First-principles data

CoNiRu (space group Imm2) | PBEsol | density of states within about 0.2 eV of the Fermi energy: 1.249 states/eV per atom | average electron speed at the Fermi level: 2.501 10⁵ m/s
ordered AlP0.5Sb0.5 (space group #160) | LDA | V/N: 24 Å3/atom
Pd3Bi2Se2 (space group #12), +1% biaxial strain in the (010) plane | PBEsol | lattice parameter along the a axis: 11.82 angstrom | b lattice parameter: 8.313 angstrom | lattice parameter c: 8.470 angstrom | density: 9.855 g/cm³ | mean nearest-neighbour distance: 2.563 angstrom | minimum first-shell distance around Bi: 2.778 angstrom [experimental value: Pd3Bi2Se2 (C2/m): a = 11.748, b = 8.433, c = 8.422 Å (293 K, X-ray powder diffraction, on the paper's own axes)]
In3Ga3N4As2 (space group #156), +2.25% uniaxial strain along [0001] | PBEsol | mean lateral strain ε_lat: -0.638 %
BiInO2Te (space group #107) | WC | density of states within about 0.2 eV of the Fermi energy: 0.201 states/eV per atom
A-type La2O3, -1.5% biaxial strain in the (0001) plane | PET-OMat-S+D3(BJ) (machine-learned potential) | lowest zone-center optical phonon frequency (negative if imaginary): 100.8 cm^-1
brownmillerite Sr2In2O5, +1.6% uniaxial strain along [100] | PBE | electron effective mass m*: 0.28 m₀
Ta3SnS6 (space group #193), -2.4% biaxial strain in the (11-20) plane | PBE (remark: doubtful) | density of states within about 0.4 eV of the Fermi energy: 0.247 states/eV per atom
ordered Ge0.25Si0.75O2 (space group #5), -2.25% biaxial strain in the (001) plane | PBE | maximum first-shell Ge–neighbour separation r_max: 1.755 angstrom | strain perpendicular to the (001) plane: -0.013 %
Mo | PBE | density of states within about 0.2 eV of the Fermi energy: 0.615 states/eV per atom | average electron speed at the Fermi level: 8.060 10⁵ m/s | Hill-averaged shear modulus GH: 120.7 GPa | E_VRH: 314.8 GPa | C11: 469.9 GPa | C12: 166.2 GPa [experimental value: shear modulus 117 GPa (297 K), Young's modulus 324 GPa (bcc), C11 460 GPa (single crystal, 293 K, ultrasonic), C12 176 GPa (single crystal, 293 K, ultrasonic)]
VTa2NbO8 (space group Cmmm), -2% biaxial strain in the (010) plane | PBEsol | lattice parameter along the a axis: 6.597 angstrom | b lattice parameter: 6.864 angstrom | lattice parameter c: 5.836 angstrom | density: 7.964 g/cm³ | mean nearest-neighbour distance: 1.983 angstrom | minimum first-shell distance around Ta: 1.963 angstrom
Ti2AlO4 (space group #227), at 6 GPa | PBEsol | lattice parameter along the a axis: 8.200 angstrom | density: 4.499 g/cm³ | mean nearest-neighbour distance: 1.840 angstrom | minimum first-shell distance around Al: 1.749 angstrom | maximum first-shell Al–neighbour separation r_max: 1.749 angstrom | (V − V0)/V0: -2.503 %
Fe3Co2Pd (space group P-3m1) | EAM (force field) | V/N: 12 Å3/atom
2H-CuAlO2, -1.2% biaxial strain in the (0001) plane | PBE | lattice parameter along the a axis: 2.847 angstrom | lattice parameter c: 11.44 angstrom | density: 5.067 g/cm³ | mean nearest-neighbour distance: 1.889 angstrom | minimum first-shell distance around Al: 1.913 angstrom | maximum first-shell Al–neighbour separation r_max: 1.913 angstrom [experimental value: unstrained CuAlO2 (P63/mmc): a = 2.858, c = 11.293 Å (diffraction); unstrained CuAlO2 (rhombohedral, R-3m): density 5.104 g/cm³ (X-ray)]
ZrSiC2 (space group #160), at 5 GPa | PBEsol | hole eff. mass (directional harmonic avg.): 0.854 m₀
InPb2BiO6 (space group Fm-3m) | PBE | V/N: 15 Å3/atom
InScO3 (space group P63/mmc) | PBEsol | electron effective mass m*: 0.29 m₀
Ca4ZnO5 (space group #139), +1.5% uniaxial strain along [001] | PBE | V/N: 14 Å3/atom
rock-salt ScS (space group Fm-3m), +2% biaxial strain in the (001) plane, other dimensions held | WC (remark: without LO-TO splitting) | top zone-centre optical mode: 323 cm^-1
monoclinic HfMo2O8 (space group #15), -2% biaxial strain in the (001) plane | PBEsol | theoretical energy gap: 2.9 eV
Au2PbP2 (space group #63), +0.75% biaxial strain in the (001) plane | PBEsol | V/N: 21 Å3/atom [experimental value: unstrained Au2PbP2 (Cmcm): volume 20.64 Å³/atom (diffraction)]
ordered Sn0.25Ge0.75Se (space group #9) | r2SCAN+rVV10 | hole eff. mass (directional harmonic avg.): 0.494 m₀
Sr3Si2P4 (space group #15), on the lattice of Sr3Si2As4 | LDA | theoretical energy gap: 1.0 eV
LiBr (space group #194), -3% biaxial strain in the (10-10) plane, other dimensions held | PBE | total energy per atom referenced to zero strain: 8.372 meV per atom | mean in-plane normal stress in the tension-positive convention: -2.236 GPa